Simulation summary

1. Mn4Ta2O9 in #165: HSE06 calculated smallest valence-to-conduction band separation at the same k-point 4.04 eV; vs lab value: band gap 3.5 eV (powder, UV-vis diffuse reflectance)
2. Hf3GeO8 in I-42m: HSE06 calculated smallest valence-to-conduction band separation at the same k-point 6.57 eV
3. LiBr·H2O in Cmcm: HSE06 calculated smallest valence-to-conduction band separation at the same k-point 5.74 eV
4. Ag2MgSiTeS3 in #8: HSE06 calculated smallest valence-to-conduction band separation at the same k-point 2.05 eV